DFT results

We ran PBEsol on As_Si in alpha-Si2Sr (1 in 16) and found that its calculated highest occupied to lowest unoccupied eigenvalue gap is 0.000 eV. We ran optB88-vdW on ordered WS0.75Se1.25 (P3m1) and found that its calculated largest spacing between adjacent energy levels near the Fermi level is 0.718 eV and its calculated highest occupied to lowest unoccupied eigenvalue gap is 0.718 eV. When ordered Hf0.5Ti0.5O2 (I-4m2) is calculated with LDA, the calculated band-gap energy is 2.17 eV. In the lab, Hf0.5Ti0.5O2 (orthorhombic, Pbcn) shows an optical gap of 3.42 eV (film, annealed, indirect allowed transition, XPS Hf:Ti 0.38:0.62, optical absorption). We ran PET-MAD-S 1.6+D3(BJ) (machine-learned potential) on AlGa3N8Sc4 (Cm) and found that its mean atomic volume is 10.1 Å3/atom. We ran PBE on CaBe2Ge2 (P4/nmm) and found that its N(E) within ~0.4 eV of E_F is 0.160 states/eV per atom. When neutral H_i in Rh2Y (Fd-3m) (24-atom cell) is calculated with PBEsol, the N(E) within ~0.4 eV of E_F is 0.679 states/eV per atom. We ran PBE+D3(BJ) on neutral Vac_S in HfSTe (P3m1) (27-atom cell) and found that its mean outward NN displacement Δr around the defect is 0.293 Å and its maximum host-atom displacement is 0.293 Å. We ran vdW-DF-cx on the (001) facet of Ni2Pt (P2/m) (6.3 Å film) and found that its work function is 5.36 eV. When the (100) surface of MoPtNi (Imm2) (6.7 Å film) is calculated with LDA, the N(E) within ~0.2 eV of E_F is 1.113 states/eV per atom. When ordered TiSi0.5Ge0.5 (P2/m) is calculated with PBE, the lattice constant a is 2.875 Å, the b lattice parameter is 3.791 Å and the c-axis lattice parameter is 5.759 Å. We ran r2SCAN on a neutral Ge-on-Te antisite in α-GeTe (R3m) (32-atom cell) (remark: doubtful) and found that its calculated largest spacing between adjacent energy levels near the Fermi level is 0.431 eV and its calculated highest occupied to lowest unoccupied eigenvalue gap is 0.000 eV. Measurements on undoped GeTe (R3m) find an optical gap of 0.5 eV. When ordered In0.6Ga0.4Sb (C2) is calculated with SevenNet-l3i5 (machine-learned potential), the heat of formation is -0.13 eV per atom. When Ge3Se2SnTe2 (Pm) is calculated with PBE, the average distance between Se and its 3 nearest neighbours is 2.734 Å. We ran r2SCAN on As substituting for Ge in wurtzite SiGe (P63mc) (25% As) (remark: doubtful) and found that its net spin magnetic moment per cell is 0.106 μB and its maximum local spin moment is 0.020 μB. When the (100) facet of Cd2S2SeZn (Imm2) (6.1 Å film) is calculated with HSE06, the calculated band-gap energy is 2.87 eV. When In3Sn (I4/mmm) is calculated with r2SCAN (remark: doubtful: it includes the strain energy of another functional's geometry), the heat of formation is 0.07 eV per atom. When neutral Vac_Si in willemite-II N4Si3 (I-43d) (28-atom cell, N-rich) is calculated with LDA (remark: doubtful: it includes the strain energy of another functional's geometry), the formation energy E_f is 7.55 eV. When the (010) facet of B4N3P (Cm) (4.1 Å film) is calculated with PET-OMat-S (machine-learned potential), the surface formation energy is 1.49 J/m². When ordered ZnS0.8Se0.2 (Cm) is calculated with PET-OMAD-S (machine-learned potential), the G_H is 32.08 GPa, the E_Hill is 83.91 GPa, the ν_VRH is 0.308, the polycrystalline longitudinal sound velocity is 5.081 km/s, the isotropic aggregate V_S is 2.677 km/s and the Debye temperature Θ_D from the average sound velocity is 329.3 K. We ran optB86b-vdW on an atomically thin sheet of ordered GeS0.5Se0.5 (Pmc21) (1 layer) and found that its ionization potential is 4.78 eV. In experiments on GeS0.5Se0.5 (alloy, Pnma), the ionisation energy is 5.6 eV (XPS). When the (111) surface of L12 PdAu3 (Pm-3m) (7.0 Å film) is calculated with EAM (force field), the surface formation energy is 1.05 J/m². We ran PBEsol on the (110) facet of Si (3.8 Å film, hydrogen-capped) and found that its nucleus-to-nucleus film thickness excluding hydrogen atoms is 1.894 Å and its minimum interatomic distance excluding H atoms is 2.343 Å. We ran LDA on Na_Ca in cubic perovskite CaCl3Cs (1 in 7) and found that its lattice constant a is 5.237 Å, its ⟨d_NN⟩ (dopant site, 6-fold coordination) is 2.624 Å and its ΔV/V (per-atom volumes) is -0.399 %. When the (100) facet of LaTe2 (Pma2) (11.3 Å film) is calculated with vdW-DF (remark: doubtful: it includes the strain energy of another functional's geometry), the surface formation energy is 0.57 J/m². We ran PET-OMat-S (machine-learned potential) on Mg3PbS3Se3Sn2 (Cm) and found that its G_H is 26.85 GPa, its E_Hill is 68.74 GPa, its Γ-point frequency of the computational cell's topmost phonon branch is 232.5 cm⁻¹ and its MgPbSSe–MgSnSSe mixing energy (R3m endmembers as reference) is 0.387 meV atom⁻¹. We ran PBE on ZrSiGeO6 (P2) and found that its m_e* is 0.75 m0. We ran MACE-MPA-0 (machine-learned potential) on NiPdSi2 (P21/m) and found that its mean atomic volume is 13.4 Å3/atom. We ran PBEsol on chalcopyrite MgN2Si (remark: doubtful: it includes the strain energy of another functional's geometry) and found that its heat of formation is -1.22 eV per atom. We ran PBE on Na4Ta3SbO12 (P-1) and found that its heat of formation is -2.40 eV per atom. When InAu3O2 (Pmma) is calculated with r2SCAN, the N(E) within ~0.4 eV of E_F is 0.155 states/eV per atom. We ran PBE on the (001) facet of As2CoLi2Mn (P-4m2) (6.2 Å film) (remark: doubtful) and found that its surface formation energy is 0.34 J/m². We ran MACE-MPA-0 (machine-learned potential) on neutral In_Al (site 2 of 3) in ordered In0.5Al1.5O3 (R3) (40-atom cell, from the pure elements) and found that its formation energy E_f is 4.34 eV.